DFT results

With PBE, we obtain for strontium titanate (P4mm) a lattice constant a of 3.933 Å and a lattice constant c of 3.983 Å.
Calculations on Cs2Ge2Cl3Br3 (Cm) with PBEsol yield a lattice constant a of 7.664 Å, a lattice constant b of 7.647 Å and a lattice constant c of 10.90 Å.
Calculations on Sn on the Ga site (site 3 of 3) in Ga₃InN₄ (Pmn2₁) (8.33% Sn substitution) with PBEsol yield a lattice constant a of 3.285 Å, a lattice constant b of 11.46 Å, a lattice constant c of 5.373 Å, a mean distance from the doped site to its 4 nearest neighbours of 2.079 Å and a change in volume per atom of 2.800 %.
With PBE, we obtain for CrPdO₂ (R3̄m) (remark: not the ground state) a lattice constant a of 2.973 Å and a lattice constant c of 18.12 Å. Experimentally, it has a = 2.923, c = 18.093 Å (delafossite, 300 K, hexagonal setting, synchrotron X-ray powder diffraction).